With HSE06@PBE, we obtain for a neutral Sn-on-Mg antisite (site 2 of 2) in Mg2SnGeO6 (space group R3) (40-atom cell) a calculated width of the largest electronic gap close to E$_F$ of 3.228 eV and a calculated energy of the lowest unoccupied state relative to the highest occupied state of 2.020 eV. Measurements on GaTaO4 (P2/c) find a band gap of 4.61 eV (powder, diffuse reflectance). Calculations on GaTaO4 (space group Pmc21) with HSE06@PBE yield a calculated bandgap of 4.73 eV. With PBEsol+D3(BJ), we obtain for the (11-20) surface of MgHg2S3 (space group P3m1) (8.2 Å film) (remark: doubtful: it includes the strain energy of another functional's geometry) a surface formation energy of 0.63 J/m^2. With MACE-MPA-0 (machine-learned potential), we obtain for Nb$_3$W$_2$Mo (space group P3m1, no. 156) (remark: without LO-TO splitting) an ω$_{max}$(Γ) of 254 cm^-1. Calculations on the point defect As$_{\mathrm{Si}}$ in CoNiSi$_4$ (space group P4/mmm, no. 123) (25% As-doped, under -1% (001) epitaxial strain) with DFT-PBEsol yield an average DOS within approximately ±0.4 eV of the Fermi level of 0.313 states/eV per atom. With DFT-r2SCAN, we obtain for an InScO$_3$(11$\bar{2}$0) slab (space group P3m1, no. 156) (film thickness 6.7 Å) a surface formation energy of 1.52 J/m^2. Calculations on a neutral Se vacancy in a sheet of Sn2SeS3 (36-atom cell) with DFT-PBE (remark: doubtful: the cell's symmetry or starting geometry may have kept it from a lower structure) yield a vacuum work function of 4.93 eV. With DFT-PBE, we obtain for a HfWTe$_8$(110) slab (space group P422, no. 89) (film thickness 14.0 Å) a surface formation energy of 0.14 J/m^2. Calculations on the point defect Ni$_{\mathrm{P}}^{0}$ in NiSi$_3$P$_4$ (space group I$\bar{4}$2m, no. 121) (pure-element reservoirs, 32-atom supercell) with DFT-PBEsol yield a ΔE$_f$ of 1.40 eV. With DFT-r2SCAN, we obtain for Rb$_3$Bi (space group P6$_3$/mmc, no. 194) (remark: doubtful: it includes the strain energy of another functional's geometry) a formation enthalpy of -0.48 eV/atom. Calculations on a TaMo$_2$(001) slab (space group Cmcm, no. 63) (film thickness 4.5 Å) with DFT-PBEsol yield a surface formation energy of 3.01 J/m^2. When bulk SnS2 (CdI2 type (C6), P-3m1) is measured, the smallest direct gap is 2.88 eV (direct transition, optical absorption). With PBE0@PBE, we obtain for a free-standing 2D crystal of 2H-stannic sulfide (number of layers: 2) a calculated minimum direct band gap of 3.247 eV. Calculations on the point defect Va$_{\mathrm{In}}^{0}$ in ordered Sc$_{0.6}$In$_{0.4}$N (space group R$\bar{3}$m, no. 166) (pure-element reservoirs, 30-atom supercell) with DFT-PBEsol (remark: doubtful: it includes the strain energy of another functional's geometry) yield a ΔE$_f$ of 5.06 eV. Calculations on the (11-20) surface of GaAlSbAs (space group R3m) (4.2 Å film) with r2SCAN+D3(BJ) (remark: doubtful: it includes the strain energy of another functional's geometry) yield a surface formation energy of 0.64 J/m^2. With PET-OMAD-S (machine-learned potential), we obtain for Pt8Si3Ge (space group P4/mmm) a bulk modulus B$_0$ of 211 GPa. Calculations on ordered Mg$_{0.25}$Cd$_{0.25}$Hg$_{0.25}$Zn$_{0.25}$S (space group P3, no. 143) with DFT-PBEsol yield a formation enthalpy of -0.73 eV/atom. Calculations on an ordered Hg$_{0.5}$Zn$_{0.5}$Se(11$\bar{2}$0) slab (space group P3m1, no. 156) (film thickness 4.1 Å) with DFT-PBEsol yield a VBM depth below vacuum of 5.81 eV. With DFT-r2SCAN, we obtain for the (110) surface of TiTaSi4 (space group F222) (8.3 Å film) an average DOS within approximately ±0.2 eV of the Fermi level of 0.498 states/eV per atom. With DFT-PBEsol, we obtain for the (001) surface of pyrite-type PtBi2 (space group Pa-3) (10.1 Å film) an average DOS within approximately ±0.2 eV of the Fermi level of 0.443 states/eV per atom. Experimentally, WSi2 (I4/mmm) has a formation enthalpy of -93.5 kJ/mol, or -0.323 eV/atom (298 K). With PET-OMat-S (machine-learned potential), we obtain for tetragonal WSi2 (space group I4/mmm) a formation enthalpy of -0.33 eV/atom. With DFT (LDA), we obtain for the point defect Va$_{\mathrm{Se}}^{0}$ in bismuth oxyselenide (space group I4/mmm, no. 139) (pure-element reservoirs, 25-atom supercell) (remark: doubtful: it includes the strain energy of another functional's geometry) a ΔE$_f$ of 2.93 eV. With PW91, we obtain for ordered Mg$_{0.75}$Zn$_{0.25}$Se (space group P$\bar{4}$3m, no. 215) (remark: doubtful: it includes the strain energy of another functional's geometry) an E$_{mix}$ (ref. ZnSe and MgSe, both F$\bar{4}$3m) of 10.31 meV per atom. Calculations on a ScBN$_2$(001) slab (space group C2/m, no. 12) (film thickness 4.9 Å) with DFT-PBEsol yield an average DOS within approximately ±0.2 eV of the Fermi level of 0.148 states/eV per atom. With rSCAN, we obtain for the point defect Va$_{\mathrm{Te}}^{0}$ in ordered LiCuSe$_{0.5}$Te$_{0.5}$ (space group P4mm, no. 99) (simulation box of 24 atoms) a calculated width of the largest electronic gap close to E$_F$ of 1.040 eV and a calculated energy of the lowest unoccupied state relative to the highest occupied state of 1.040 eV. With PBE+D3, we obtain for the (10-10) surface of Zn2SSe (space group P63mc) (10.3 Å film) a calculated bandgap of 1.40 eV. Measurements on bulk MgSe (zinc blende, F-43m) find a band gap of 4.05 eV (300 K). With DFT-r2SCAN, we obtain for a zinc-blende magnesium selenide(110) slab (film thickness 8.4 Å) a calculated minimum direct band gap of 3.484 eV. Calculations on the point defect Va$_{\mathrm{Hf}}^{0}$ in a sheet of ordered Hf$_{0.5}$Zr$_{0.5}$Se$_2$ (simulation box of 24 atoms) with DFT-PBEsol (remark: doubtful) yield a net spin magnetisation per cell of 0.461 μB and a largest local spin magnetic moment μ$_{spin}$ of 0.038 μB. With DFT-PBEsol, we obtain for a HfTaSi(010) slab (space group Pnma, no. 62) (film thickness 3.6 Å) an average DOS within approximately ±0.2 eV of the Fermi level of 0.768 states/eV per atom. With DFT-r2SCAN, we obtain for a LaNiBN(100) slab (space group P4/nmm, no. 129) (film thickness 5.6 Å) (remark: doubtful: it includes the strain energy of another functional's geometry) a surface formation energy of 1.70 J/m^2. With DFT-HSE06, we obtain for a free-standing 2D crystal of BiSbSeTe$_2$ (space group C2/m, no. 12) (layer count 1) a VBM depth below vacuum of 5.37 eV. Calculations on ordered ZnSn$_{0.5}$Si$_{0.5}$O$_3$ (space group R3, no. 146) with SevenNet-l3i5+D3(BJ) (machine-learned potential) yield a cell volume per atom of 10.4 Å3/atom. With DFT-r2SCAN, we obtain for a Heusler Ru$_2$FeSn(110) slab (film thickness 8.7 Å) (remark: doubtful) a vacuum work function of 4.48 eV.